Relaxed structures from a DFT study of Mn on Si's site in HfSiO4 (I41/amd)

They can include metastable forms and reference structures, such as a clean host or a free molecule. Learned potentials proposed many of the starting structures, and made any amorphous part.

A periodic cell (Hf42MnO168Si41, charge +1, atomic moments summing to 1.9 μB), relaxed in r2SCAN:
252
Lattice="-13.1625 0 5.9708 -6.5812 -13.1625 0 3.2906 3.2906 14.927" pbc="T T T"
O -4.512 -8.22 0.332
Si -3.289 -4.935 0.745
O -6.585 -12.765 1.117
O -6.583 -10.267 1.116
O -9.868 -12.728 1.833
O -3.293 -6.152 1.825
O -3.287 -3.719 1.826
Mn -6.583 -11.516 2.239
Si -6.58 -4.909 2.245
Hf -3.294 -1.649 2.24
O -7.795 -8.23 2.645
O -5.37 -8.23 2.645
O -1.211 -1.641 2.647
O -5.364 -1.637 2.655
O -11.975 -11.517 3.32
O -7.797 -4.928 3.32
O -5.364 -4.927 3.32
O -7.831 -11.517 3.362
Hf -9.957 -11.516 3.74
Si -6.582 -8.231 3.732
Hf -9.872 -4.936 3.732
Hf -3.29 -4.935 3.734
Si -6.582 -1.642 3.734
O -9.878 -9.448 4.146
O -9.87 -7.014 4.141
O -3.295 -7.013 4.141
O -9.871 -2.862 4.146
O -3.286 -2.857 4.142
O -3.295 -0.424 4.146
O -13.169 -9.453 4.81
O -6.581 -9.461 4.802
O -13.164 -7.023 4.81
O -6.582 -7.017 4.812
O -6.581 -2.86 4.813
O -6.586 -0.426 4.814
O 0 -0.412 4.804
Hf -13.187 -11.522 5.234
Si -9.873 -8.228 5.225
Hf -13.162 -4.963 5.215
Hf -6.582 -4.934 5.225
Si -9.873 -1.646 5.225
Si -3.289 -1.643 5.225
Hf -6.58 -11.517 5.294
O -17.695 -11.517 5.647
O -15.255 -11.518 5.64
O -11.101 -11.518 5.639
O -8.664 -11.516 5.633
O -11.091 -4.941 5.637
O -8.656 -4.938 5.636
O -4.507 -4.934 5.635
O -2.074 -4.933 5.635
O -15.241 -8.235 6.307
O -11.09 -8.23 6.303
O -8.653 -8.231 6.301
O -4.511 -8.231 6.3
O -11.092 -1.652 6.304
O -8.659 -1.642 6.308
O -4.506 -1.645 6.304
O -2.07 -1.64 6.302
Si -16.469 -11.518 6.719
Si -9.878 -11.517 6.718
Hf -13.163 -8.236 6.717
Hf -6.583 -8.216 6.721
Si -9.873 -4.939 6.716
Si -3.29 -4.934 6.715
Hf -13.161 -1.732 6.711
Hf -6.58 -1.65 6.718
O -13.162 -10.307 7.13
O -6.578 -10.306 7.137
O -13.164 -6.17 7.13
O -6.581 -6.151 7.129
O -13.162 -3.749 7.131
O -6.582 -3.721 7.129
O -6.58 0.426 7.131
O 0.005 0.434 7.137
O -16.464 -10.305 7.805
O -9.87 -10.3 7.795
O -9.871 -6.155 7.796
O -3.292 -6.151 7.793
O -9.875 -3.722 7.796
O -3.289 -3.718 7.795
O -9.882 0.431 7.805
O -3.289 0.429 7.794
Si -13.139 -11.522 8.208
Hf -16.449 -8.222 8.209
Hf -9.873 -8.226 8.21
Hf -3.29 -8.224 8.201
Si -13.162 -4.964 8.216
Si -6.581 -4.935 8.211
Hf -9.866 -1.652 8.211
Hf -3.289 -1.645 8.209
Si 0.007 1.645 8.227
O -14.379 -8.235 8.624
O -11.947 -8.233 8.622
O -7.796 -8.228 8.62
O -5.366 -8.227 8.62
O -11.949 -1.641 8.617
O -7.796 -1.644 8.624
O -5.364 -1.645 8.621
O -1.212 -1.644 8.62
O -18.497 -11.519 9.334
O -14.353 -11.519 9.291
O -11.931 -11.518 9.29
O -14.379 -4.945 9.29
O -11.946 -4.946 9.291
O -7.798 -4.936 9.289
O -5.365 -4.935 9.29
O -1.212 1.646 9.296
O 1.225 1.646 9.296
Hf -16.37 -11.518 9.713
Si -13.162 -8.232 9.704
Si -6.581 -8.226 9.702
Hf -9.87 -4.937 9.703
Hf -3.291 -4.93 9.698
Si -13.161 -1.641 9.705
Si -6.578 -1.644 9.703
Si 0.003 -1.645 9.703
Hf -3.281 1.647 9.704
O -16.448 -9.448 10.116
O -9.869 -9.442 10.115
O -9.872 -7.01 10.114
O -3.294 -7.006 10.107
O -9.874 -2.859 10.112
O -3.289 -2.858 10.114
O -9.865 -0.426 10.117
O -3.285 -0.425 10.113
O -13.16 -9.448 10.784
O -6.58 -9.442 10.784
O -13.163 -7.014 10.782
O -6.581 -7.011 10.783
O -13.161 -2.856 10.783
O -6.579 -2.86 10.783
O -6.577 -0.426 10.782
O 0.005 -0.428 10.783
Si -16.454 -8.227 11.194
Si -9.874 -8.225 11.194
Si -3.296 -8.226 11.175
Hf -13.161 -4.94 11.196
Hf -6.582 -4.933 11.194
Si -9.87 -1.645 11.196
Si -3.288 -1.641 11.193
Hf -6.555 1.645 11.207
Hf 0.006 1.644 11.203
O -17.657 -11.518 11.605
O -15.223 -11.518 11.609
O -11.088 -4.934 11.607
O -8.654 -4.935 11.607
O -4.508 -4.931 11.608
O -2.075 -4.931 11.608
O 2.079 1.641 11.612
O -4.494 1.651 11.61
O -2.065 1.652 11.611
O -15.238 -8.226 12.273
O -11.088 -8.225 12.276
O -8.657 -8.224 12.275
O -4.506 -8.226 12.267
O -11.089 -1.641 12.273
O -8.654 -1.645 12.275
O -4.504 -1.636 12.274
O -2.073 -1.638 12.275
Hf -13.163 -8.226 12.687
Hf -6.594 -8.224 12.683
Si -9.871 -4.934 12.686
Si -3.291 -4.926 12.685
Hf -13.16 -1.656 12.692
Hf -6.579 -1.646 12.688
Hf 0.001 -1.646 12.687
Si -9.861 1.644 12.689
Si -3.279 1.657 12.689
O -13.155 -10.301 13.102
O -6.573 -10.297 13.105
O -13.164 -6.152 13.098
O -6.577 -6.154 13.103
O -13.163 -3.721 13.1
O -6.58 -3.719 13.1
O -6.572 0.43 13.102
O 0.004 0.43 13.102
O -16.448 -10.301 13.765
O -9.865 -10.292 13.769
O -9.87 -6.15 13.767
O -3.292 -6.141 13.77
O -9.871 -3.718 13.766
O -3.29 -3.706 13.767
O -9.866 0.428 13.767
O -3.283 0.441 13.768
Hf -3.297 -8.226 14.111
Hf -9.876 -8.22 14.179
Si -13.164 -4.938 14.18
Si -6.58 -4.935 14.179
Hf -9.868 -1.648 14.18
Hf -3.288 -1.619 14.171
Si -6.575 1.646 14.183
Si 0.004 1.646 14.182
O -14.381 -8.227 14.59
O -11.948 -8.225 14.594
O -7.793 -8.225 14.592
O -5.349 -8.225 14.602
O -11.944 -1.645 14.592
O -7.794 -1.645 14.592
O -5.359 -1.642 14.594
O -1.216 -1.641 14.593
O -14.38 -4.936 15.26
O -11.947 -4.937 15.259
O -7.794 -4.938 15.262
O -5.361 -4.929 15.259
O -7.793 1.644 15.261
O -5.361 1.648 15.264
O 1.223 1.639 15.261
O -1.211 1.652 15.264
Si -13.167 -8.226 15.671
Si -6.578 -8.226 15.672
Hf -9.874 -4.933 15.669
Hf -3.291 -4.849 15.664
Si -6.578 -1.643 15.672
Hf -9.863 1.64 15.673
Hf -3.289 1.656 15.675
O -16.454 -9.446 16.079
O -9.879 -9.438 16.086
O -9.88 -7.006 16.085
O -9.87 -2.864 16.084
O -3.289 -2.833 16.087
O -9.87 -0.432 16.086
O -3.288 -0.411 16.087
O -13.169 -9.442 16.754
O -13.171 -7.012 16.754
O -6.578 -7.013 16.76
O -13.163 -2.861 16.753
O -6.576 -2.861 16.752
O -6.581 -0.429 16.755
Si -9.898 -8.222 17.16
Hf -13.164 -4.935 17.164
Hf -6.587 -4.93 17.165
Si -9.87 -1.649 17.164
Hf -6.577 1.644 17.167
O -11.091 -4.942 17.577
O -8.657 -4.944 17.579
O -8.652 1.641 17.581
O -4.507 1.651 17.581
O -15.249 -8.226 18.238
O -11.105 -8.226 18.247
O -11.086 -1.652 18.245
O -8.655 -1.654 18.245
Hf -13.167 -8.227 18.653
Si -9.876 -4.948 18.655
Si -9.868 1.636 18.659
O -13.172 -6.157 19.074
O -13.162 -3.721 19.071
O -6.589 2.865 19.076
O -9.869 0.415 19.739
O -9.871 2.851 19.743
Si -13.165 -4.937 20.15
O -11.944 -1.649 20.564

A periodic cell (Hf42MnO168Si41, charge -1, atomic moments summing to 3.8 μB), relaxed in r2SCAN:
252
Lattice="-13.1625 0 5.9708 -6.5812 -13.1625 0 3.2906 3.2906 14.927" pbc="T T T"
O -4.49 -8.183 0.32
Si -3.29 -4.936 0.746
O -6.772 -12.782 0.95
O -6.393 -10.251 0.946
O -9.863 -12.747 1.816
O -3.285 -6.151 1.827
O -3.296 -3.721 1.827
Mn -6.588 -11.513 2.239
Si -6.579 -4.94 2.234
Hf -3.284 -1.64 2.239
O -7.783 -8.267 2.633
O -5.364 -1.65 2.65
O -5.352 -8.233 2.66
O -1.228 -1.639 2.662
O -11.95 -11.524 3.327
O -7.796 -4.935 3.315
O -5.365 -4.931 3.316
O -7.849 -11.706 3.532
O -5.32 -11.327 3.527
Si -6.578 -8.236 3.728
Hf -9.87 -4.942 3.73
Hf -3.291 -4.935 3.727
Si -6.577 -1.647 3.732
Hf -9.849 -11.534 3.782
O -9.858 -7.015 4.145
O -9.867 -2.87 4.145
O -9.868 -9.445 4.158
O -3.289 -6.999 4.152
O -3.292 -2.872 4.152
O -3.336 -0.444 4.157
O -13.161 -9.446 4.812
O -6.627 -9.416 4.848
O -13.157 -7.014 4.808
O -6.585 -7.001 4.794
O -6.581 -2.863 4.811
O 0.045 -0.455 4.848
O -6.581 -0.433 4.815
Hf -13.167 -11.519 5.226
Hf -6.584 -11.516 5.249
Si -9.87 -8.227 5.231
Hf -13.163 -4.941 5.229
Hf -6.582 -4.939 5.219
Si -3.3 -1.657 5.231
Si -9.873 -1.647 5.219
O -17.644 -11.563 5.6
O -11.087 -4.942 5.636
O -8.656 -4.934 5.638
O -4.51 -4.933 5.638
O -2.072 -4.933 5.638
O -15.23 -11.522 5.653
O -11.109 -11.518 5.663
O -8.675 -11.492 5.726
O -15.225 -8.225 6.296
O -11.09 -8.221 6.307
O -8.666 -8.214 6.325
O -4.504 -8.227 6.306
O -4.512 -1.659 6.317
O -11.091 -1.644 6.292
O -8.66 -1.635 6.305
O -2.079 -1.643 6.306
Si -16.464 -11.515 6.72
Hf -13.161 -8.229 6.72
Hf -6.586 -8.23 6.713
Si -9.873 -4.93 6.718
Si -3.291 -4.934 6.713
Hf -13.179 -1.62 6.67
Hf -6.587 -1.644 6.721
Si -9.906 -11.508 6.756
O -13.161 -10.299 7.139
O -13.162 -6.157 7.131
O -6.588 -6.152 7.122
O -13.168 -3.725 7.124
O -6.592 -3.717 7.127
O -6.584 0.427 7.141
O -6.583 -10.29 7.156
O -0.008 0.418 7.156
O -16.462 -10.288 7.787
O -9.915 -10.292 7.835
O -9.876 -6.143 7.802
O -3.291 -6.15 7.791
O -9.878 -3.711 7.795
O -3.291 -3.718 7.794
O -9.913 0.443 7.815
O -3.325 0.432 7.827
Si -13.171 -11.515 8.219
Hf -16.457 -8.231 8.209
Hf -9.872 -8.219 8.221
Hf -3.29 -8.227 8.214
Si -13.165 -4.934 8.205
Si -6.588 -4.936 8.202
Hf -9.888 -1.629 8.209
Hf -3.293 -1.64 8.215
Si -0.003 1.646 8.217
O -14.378 -8.22 8.621
O -11.945 -8.22 8.63
O -7.8 -8.221 8.628
O -5.363 -8.222 8.624
O -11.96 -1.606 8.604
O -7.807 -1.641 8.624
O -5.372 -1.647 8.627
O -1.219 -1.65 8.622
O -14.381 -11.511 9.299
O -11.953 -11.516 9.301
O -14.379 -4.941 9.288
O -11.948 -4.939 9.287
O -7.802 -4.934 9.285
O -5.369 -4.936 9.274
O -1.22 1.648 9.299
O 1.218 1.643 9.289
Hf -9.877 -11.51 9.72
Si -13.166 -8.223 9.704
Si -6.58 -8.226 9.702
Hf -9.876 -4.929 9.701
Hf -3.291 -4.93 9.684
Si -13.164 -1.635 9.699
Si -6.59 -1.642 9.702
Si -0.001 -1.646 9.698
Hf -16.483 -11.5 9.75
O -16.41 -9.427 10.127
O -9.868 -9.435 10.132
O -9.87 -7.002 10.122
O -3.291 -7.005 10.106
O -9.885 -2.857 10.115
O -3.29 -2.851 10.104
O -9.876 -0.426 10.127
O -3.29 -0.423 10.124
O -13.163 -9.437 10.787
O -6.584 -9.443 10.781
O -13.166 -7.007 10.784
O -6.584 -7.006 10.777
O -13.159 -2.87 10.766
O -6.591 -2.86 10.779
O -6.583 -0.428 10.784
O -0.003 -0.431 10.777
Hf -13.165 -11.514 11.192
Si -16.446 -8.214 11.201
Si -9.869 -8.217 11.204
Si -3.29 -8.223 11.186
Hf -13.164 -4.932 11.191
Hf -6.584 -4.934 11.185
Si -9.873 -1.644 11.2
Si -3.29 -1.643 11.194
Hf 0.002 1.646 11.19
O -15.218 -11.516 11.63
O -11.089 -4.936 11.609
O -8.659 -4.928 11.604
O -4.51 -4.889 11.569
O -2.073 -4.901 11.576
O -4.507 1.649 11.612
O -2.074 1.649 11.614
O 2.076 1.609 11.585
O -17.655 -11.542 11.693
O -4.517 -8.225 12.248
O -15.234 -8.211 12.287
O -11.087 -8.217 12.28
O -8.653 -8.218 12.284
O -11.077 -1.658 12.293
O -8.651 -1.649 12.275
O -4.508 -1.645 12.27
O -2.072 -1.646 12.27
Si -3.294 -4.903 12.648
Hf -13.16 -8.223 12.691
Hf -6.575 -8.22 12.692
Si -9.871 -4.938 12.687
Hf -13.158 -1.64 12.682
Hf -6.58 -1.644 12.688
Hf 0.001 -1.646 12.681
Si -9.841 1.638 12.721
Si -3.291 1.648 12.692
O -13.149 -10.297 13.104
O -6.578 -10.303 13.099
O -13.154 -6.151 13.099
O -6.591 -6.14 13.08
O -13.157 -3.718 13.095
O -6.582 -3.716 13.099
O -6.57 0.428 13.103
O -0.012 0.427 13.088
O -3.311 -6.134 13.678
O -3.286 -3.699 13.743
O -16.419 -10.301 13.79
O -9.874 -10.297 13.769
O -9.871 -6.154 13.767
O -9.864 -3.726 13.77
O -9.827 0.421 13.798
O -3.292 0.429 13.766
Hf -9.868 -8.227 14.188
Hf -3.29 -8.227 14.155
Si -13.156 -4.933 14.175
Si -6.579 -4.937 14.174
Hf -9.868 -1.653 14.187
Hf -3.287 -1.645 14.184
Si -6.57 1.646 14.179
Si -0.01 1.638 14.173
O -14.375 -8.222 14.595
O -11.944 -8.223 14.595
O -7.806 -8.223 14.612
O -5.391 -8.18 14.556
O -11.944 -1.652 14.596
O -7.792 -1.656 14.595
O -5.361 -1.647 14.592
O -1.213 -1.642 14.589
O -14.375 -4.934 15.247
O -5.361 -4.939 15.248
O 1.202 1.601 15.248
O -7.792 -4.951 15.26
O -11.941 -4.934 15.257
O -7.783 1.645 15.259
O -5.356 1.642 15.26
O -1.226 1.644 15.251
Hf -3.273 -4.961 15.623
Si -13.16 -8.225 15.675
Si -6.57 -8.229 15.677
Hf -9.865 -4.945 15.674
Si -6.575 -1.655 15.674
Hf -9.864 1.637 15.673
Hf -3.286 1.645 15.677
O -16.45 -9.445 16.085
O -9.88 -9.445 16.092
O -9.876 -7.014 16.092
O -9.866 -2.876 16.087
O -3.283 -2.858 16.079
O -9.872 -0.447 16.087
O -3.29 -0.426 16.087
O -13.156 -9.446 16.747
O -13.156 -7.007 16.749
O -13.161 -2.863 16.747
O -6.54 -7.024 16.772
O -6.573 -2.873 16.751
O -6.574 -0.438 16.752
Si -9.871 -8.231 17.175
Hf -6.564 -4.953 17.166
Hf -13.16 -4.937 17.158
Si -9.869 -1.66 17.167
Hf -6.574 1.64 17.158
O -8.648 1.597 17.547
O -11.081 -4.94 17.577
O -8.646 -4.946 17.579
O -4.503 1.641 17.578
O -15.226 -8.219 18.218
O -11.094 -8.228 18.249
O -11.088 -1.66 18.242
O -8.651 -1.662 18.243
Si -9.864 1.61 18.626
Hf -13.167 -8.234 18.663
Si -9.864 -4.942 18.658
O -13.162 -6.15 19.068
O -13.148 -3.719 19.057
O -6.571 2.848 19.052
O -9.872 0.405 19.717
O -9.847 2.843 19.653
Si -13.15 -4.929 20.144
O -11.948 -1.649 20.561

A periodic cell (Hf42MnO168Si41, charge -2, atomic moments summing to 4.6 μB), relaxed in r2SCAN:
252
Lattice="-13.1625 0 5.9708 -6.5812 -13.1625 0 3.2906 3.2906 14.927" pbc="T T T"
O -4.491 -8.194 0.315
Si -3.288 -4.936 0.746
O -6.579 -12.844 0.886
O -6.577 -10.191 0.884
O -9.86 -12.743 1.828
O -3.286 -6.152 1.826
O -3.292 -3.72 1.825
Mn -6.594 -11.517 2.238
Si -6.579 -4.932 2.233
Hf -3.273 -1.631 2.239
O -7.803 -8.239 2.65
O -5.357 -8.236 2.651
O -5.358 -1.644 2.651
O -1.222 -1.634 2.65
O -11.971 -11.518 3.333
O -7.795 -4.932 3.316
O -5.363 -4.93 3.316
O -7.913 -11.518 3.595
Si -6.58 -8.236 3.718
Hf -9.868 -4.943 3.727
Hf -3.29 -4.935 3.721
Si -6.571 -1.645 3.733
Hf -9.844 -11.518 3.817
O -9.857 -2.87 4.133
O -9.903 -9.427 4.165
O -9.866 -7.001 4.156
O -3.293 -6.997 4.154
O -3.287 -2.874 4.153
O -3.322 -0.446 4.163
O -13.164 -9.443 4.816
O -6.582 -9.409 4.846
O -13.156 -7.015 4.812
O -6.581 -7 4.791
O -6.574 -2.864 4.808
O 0 -0.462 4.845
O -6.581 -0.433 4.817
Hf -13.171 -11.518 5.224
Hf -6.587 -11.516 5.224
Si -9.88 -8.216 5.237
Hf -13.16 -4.943 5.236
Hf -6.582 -4.94 5.216
Si -9.86 -1.654 5.213
Si -3.298 -1.658 5.233
O -17.638 -11.518 5.602
O -11.084 -4.939 5.636
O -8.654 -4.932 5.637
O -4.509 -4.935 5.635
O -2.071 -4.934 5.636
O -15.231 -11.517 5.657
O -11.124 -11.515 5.686
O -8.68 -11.514 5.787
O -15.227 -8.228 6.296
O -11.095 -8.215 6.319
O -8.667 -8.22 6.321
O -4.498 -8.22 6.318
O -11.072 -1.678 6.285
O -4.513 -1.658 6.316
O -2.085 -1.651 6.316
O -8.645 -1.645 6.294
Hf -13.16 -1.612 6.638
Si -16.465 -11.516 6.73
Hf -13.167 -8.234 6.724
Hf -6.583 -8.235 6.707
Si -9.871 -4.93 6.717
Si -3.29 -4.935 6.709
Hf -6.586 -1.644 6.72
Si -9.923 -11.513 6.782
O -13.166 -10.3 7.142
O -13.163 -6.17 7.136
O -6.589 -6.154 7.118
O -13.162 -3.744 7.119
O -6.589 -3.72 7.124
O -6.585 0.425 7.142
O -6.589 -10.283 7.159
O -0.007 0.413 7.158
O -16.468 -10.292 7.798
O -9.874 -6.146 7.798
O -3.288 -6.149 7.79
O -9.868 -3.716 7.798
O -3.294 -3.72 7.79
O -9.887 0.423 7.797
O -9.931 -10.29 7.853
O -3.35 0.427 7.85
Si -13.169 -11.519 8.221
Si -6.587 -11.516 8.208
Hf -16.468 -8.24 8.21
Hf -9.876 -8.22 8.223
Hf -3.288 -8.225 8.22
Si -13.163 -4.942 8.205
Si -6.589 -4.939 8.197
Hf -9.887 -1.628 8.207
Hf -3.295 -1.64 8.218
O -14.382 -8.225 8.625
O -11.949 -8.223 8.636
O -7.803 -8.22 8.629
O -5.363 -8.221 8.628
O -11.939 -1.635 8.62
O -7.802 -1.65 8.619
O -5.371 -1.649 8.628
O -1.22 -1.65 8.623
O -14.369 -11.517 9.306
O -11.95 -11.515 9.304
O -14.378 -4.943 9.288
O -11.946 -4.945 9.288
O -7.801 -4.938 9.283
O -5.369 -4.939 9.267
O -1.222 1.645 9.295
O 1.219 1.647 9.279
O -18.425 -11.515 9.559
Hf -9.882 -11.512 9.726
Si -13.171 -8.224 9.707
Si -6.582 -8.225 9.702
Hf -9.875 -4.929 9.698
Hf -3.29 -4.925 9.676
Si -13.162 -1.636 9.688
Si -6.591 -1.645 9.701
Si 0.001 -1.647 9.695
Hf -16.495 -11.516 9.78
O -16.426 -9.426 10.134
O -9.866 -9.434 10.139
O -9.871 -7.003 10.122
O -3.289 -7.002 10.109
O -9.875 -2.872 10.124
O -3.291 -2.846 10.101
O -9.844 -0.445 10.132
O -3.287 -0.422 10.133
O -13.162 -9.436 10.792
O -6.585 -9.445 10.776
O -13.168 -7.007 10.784
O -6.585 -7.005 10.776
O -13.162 -2.871 10.761
O -6.593 -2.863 10.777
O -6.582 -0.434 10.787
O -0.003 -0.432 10.775
Hf -13.166 -11.516 11.186
Si -16.447 -8.213 11.205
Si -9.867 -8.215 11.208
Si -3.291 -8.22 11.195
Hf -13.162 -4.929 11.187
Hf -6.584 -4.935 11.183
Si -9.865 -1.656 11.203
Si -3.289 -1.644 11.198
Hf 0 1.644 11.183
O -11.089 -4.94 11.607
O -8.659 -4.938 11.605
O -4.511 -4.874 11.551
O -2.067 -4.875 11.551
O -4.505 1.649 11.617
O -2.075 1.647 11.616
O -15.205 -11.517 11.652
O -17.653 -11.518 11.753
O -4.524 -8.219 12.245
O -15.231 -8.213 12.287
O -11.086 -8.216 12.281
O -8.652 -8.216 12.287
O -11.078 -1.652 12.288
O -8.65 -1.656 12.286
O -4.508 -1.644 12.271
O -2.069 -1.645 12.271
Si -3.289 -4.887 12.623
Hf -13.159 -8.224 12.692
Hf -6.571 -8.226 12.698
Si -9.872 -4.94 12.686
Hf -13.162 -1.636 12.676
Hf -6.578 -1.646 12.688
Hf 0.003 -1.647 12.682
Si -9.826 1.644 12.744
Si -3.289 1.648 12.695
O -13.143 -10.296 13.106
O -6.582 -10.31 13.087
O -13.151 -6.15 13.097
O -6.585 -6.142 13.085
O -13.154 -3.717 13.089
O -6.589 -3.716 13.089
O -6.565 0.426 13.104
O -0.007 0.423 13.088
O -3.29 -6.13 13.618
O -3.288 -3.687 13.721
O -16.393 -10.296 13.813
O -9.87 -10.296 13.77
O -9.873 -6.155 13.768
O -9.87 -3.727 13.767
O -9.811 0.42 13.813
O -3.288 0.43 13.769
Hf -9.865 -8.226 14.191
Hf -3.289 -8.226 14.178
Si -13.153 -4.931 14.17
Si -6.59 -4.931 14.171
Hf -9.867 -1.656 14.19
Hf -3.287 -1.646 14.191
Si -6.562 1.645 14.178
Si -0.007 1.638 14.17
O -14.373 -8.22 14.596
O -11.943 -8.224 14.596
O -7.806 -8.227 14.616
O -5.397 -8.227 14.56
O -11.941 -1.651 14.594
O -7.792 -1.66 14.597
O -5.363 -1.647 14.59
O -1.211 -1.639 14.589
O -14.373 -4.933 15.238
O -5.379 -4.908 15.243
O -1.223 1.649 15.249
O 1.204 1.613 15.243
O -11.941 -4.933 15.255
O -7.806 -4.943 15.251
O -7.773 1.645 15.259
O -5.348 1.644 15.26
Hf -3.289 -4.971 15.591
Si -13.158 -8.225 15.677
Si -6.571 -8.228 15.688
Hf -9.865 -4.944 15.677
Si -6.574 -1.657 15.674
Hf -9.859 1.633 15.673
Hf -3.28 1.649 15.681
O -16.453 -9.444 16.095
O -9.879 -9.442 16.092
O -9.881 -7.012 16.091
O -9.868 -2.877 16.087
O -3.288 -2.839 16.073
O -9.87 -0.454 16.088
O -3.288 -0.413 16.093
O -13.159 -9.447 16.747
O -13.16 -7.003 16.745
O -13.156 -2.862 16.745
O -6.569 -0.437 16.747
O -6.57 -7.005 16.756
O -6.578 -2.868 16.756
Si -9.88 -8.227 17.177
Hf -6.564 -4.955 17.169
Hf -13.156 -4.934 17.155
Si -9.869 -1.664 17.17
Hf -6.569 1.641 17.156
O -11.091 1.582 17.533
O -8.644 1.58 17.533
O -11.082 -4.938 17.579
O -8.651 -4.939 17.578
O -4.497 1.647 17.581
O -15.22 -8.22 18.216
O -11.106 -8.227 18.247
O -11.088 -1.664 18.243
O -8.649 -1.664 18.243
Si -9.869 1.593 18.602
Hf -13.172 -8.227 18.669
Si -9.865 -4.94 18.66
O -13.158 -6.142 19.057
O -13.151 -3.715 19.058
O -6.576 2.849 19.056
O -9.869 2.84 19.591
O -9.869 0.391 19.696
Si -13.151 -4.929 20.142
O -11.946 -1.653 20.56
